First-principles data

Q: What does DFT-PBEsol give for Zn₆S₂TeSe₃ (#1)?
A: The average volume per atom is 22.1 Å³/atom.

Task: estimate the DFT-PBEsol result for Ba2Lu2O5 (P4/mmm).
Answer: CBM effective mass 0.66 m₀

Q: What does DFT-PBEsol give for MgCd₂ZnTe₄ (magnesium cadmium zinc telluride) (#25) (remark: without LO-TO splitting)?
A: The ω_max(Γ) is 250 1/cm.

Q: What does vdW-DF2 give for spinel magnesium orthogermanate (uniaxial strain ε = -1.5% along [001])?
A: The average volume per atom is 10.6 Å³/atom.
Experimentally, unstrained Mg2GeO4 (Fd-3m) has a volume of 10.01 Å³/atom (diffraction).

Q: What does DFT-PBEsol give for Pb₅SnTe₆ (lead tin telluride) (#12)?
A: The lowest q = 0 optical phonon frequency ν_opt (minus sign if imaginary) is 34.75 1/cm, the lattice thermal conductivity at 300 K, averaged over x, y and z is 1.778 W/m·K and the average lattice thermal conductivity of the isotopically pure crystal at 300 K is 1.782 W/m·K.

Task: estimate the rVV10 result for Ge3O4 (P21/c) (remark: without LO-TO splitting).
Answer: ω_max(Γ) 715 1/cm

Task: estimate the DFT-HSE06 result for magnesium boronitride (Mg₃BN₃) (#123).
Answer: computed E_gap 1.25 eV

Task: estimate the DFT-r2SCAN result for Ga₂Se₂Te (#109).
Answer: lowest q = 0 optical phonon frequency ν_opt (minus sign if imaginary) 45.00 1/cm, direction-averaged optical dielectric constant 6.249, static refractive index n(0) averaged over directions 2.500 and birefringence Δn (n_e − n_o) -0.095

Q: What does rev-vdW-DF2 give for Au3VTe4 (P-43m)?
A: The reciprocal of the direction-averaged inverse hole effective mass is 0.311 m₀, the Hill shear modulus is 13.24 GPa, the Hill-averaged Young's modulus is 34.12 GPa, the elastic modulus C11 is 42.64 GPa and the elastic modulus C12 is 19.13 GPa.

Task: estimate the DFT-HSE06 result for Rb₂SnHg₂Te₄ (rubidium tin mercury telluride) (#12).
Answer: computed minimum direct energy gap 1.299 eV and reciprocal of the direction-averaged inverse hole effective mass 0.695 m₀

Task: estimate the PET-OMat-S (machine-learned potential) result for BeZnSi₂Sb₄ (#82).
Answer: Hill shear modulus 34.89 GPa, Hill-averaged Young's modulus 86.40 GPa, elastic modulus C11 87.47 GPa, elastic modulus C12 39.01 GPa, elastic modulus C13 38.25 GPa and elastic modulus C33 89.22 GPa

Task: estimate the DFT-HSE06 result for the Ta-Nb compound TaNb₂ (#65).
Answer: average volume per atom 17.9 Å³/atom

Q: What does PET-MAD-S 1.6 (machine-learned potential) give for In₂GaAlP₄ (indium gallium aluminum phosphide) (#156) (at 8 gigapascals)?
A: The average volume per atom is 21.0 Å³/atom.

Q: What does HSEsol give for Sn₅S₄Te (#12)?
A: The average volume per atom is 25.1 Å³/atom.

Task: estimate the DFT (LDA) result for YAl₂Ga₂N₅ (yttrium aluminum gallium nitride) (#160) (constrained to the ScAl₂Ga₂N₅ lattice).
Answer: computed E_gap 2.37 eV

Task: estimate the HLE16 result for BeTe (P42/mnm).
Answer: direction-averaged optical dielectric constant 5.912, static refractive index n(0) averaged over directions 2.431 and birefringence Δn (n_e − n_o) -0.036
When BeTe (F-43m) is measured, the refractive index is 2.65 (at 589 nm). When BeTe (zinc blende, F-43m) is measured, the electronic permittivity is 7 (298 K, infrared reflection).

Q: What does optPBE-vdW give for HgZnSSe (#160)?
A: The formation energy from the elements is -0.43 eV/atom.

Q: What does DFT-PBEsol give for BaZnS₂O₈ (#148) (remark: without LO-TO splitting)?
A: The ω_max(Γ) is 1133 1/cm.

Q: What does DFT-HSE06 give for Hf3Si5 (P-62m)?
A: The DOS near E_F (about ±0.2 eV) is 0.433 states/eV per atom, the elastic modulus C11 is 120.5 GPa, the elastic modulus C12 is 169.7 GPa, the elastic modulus C13 is 101.0 GPa, the elastic modulus C33 is 224.9 GPa and the elastic modulus C44 is 84.62 GPa.

Task: estimate the DFT-r2SCAN result for VFe4AlSi2 (R-3m) (-2.25% biaxial strain in the (10-10) plane).
Answer: lowest q = 0 optical phonon frequency ν_opt (minus sign if imaginary) 214.3 1/cm

Q: What does DFT-HSE06 give for Ba3Mg2As4 (C2/m) (at 1.5 GPa)?
A: The computed E_gap is 0.16 eV.

Task: estimate the PET-OMat-S (machine-learned potential) result for ZnCd₂C₃N₆ (#12).
Answer: transverse wave speed c_T in a polycrystalline solid 2.423 km s⁻¹ and Debye temperature (elastic) 347.7 K

Task: estimate the r²SCAN-L result for the Mg-In-Zr-Au compound MgInZr₈Au₂ (#139) (remark: doubtful: it includes the strain energy of another functional's geometry).
Answer: formation energy from the elements -0.27 eV/atom

Q: What does HSE06+D3 give for tungstenite (tungsten(IV) sulfide) (#194) ([0001], [11̄00] shear strain component = +4.5%)?
A: The computed E_gap is 1.66 eV.
Experimentally, unstrained WS2 (P63/mmc) has a band gap of 1.4 eV (indirect, bulk).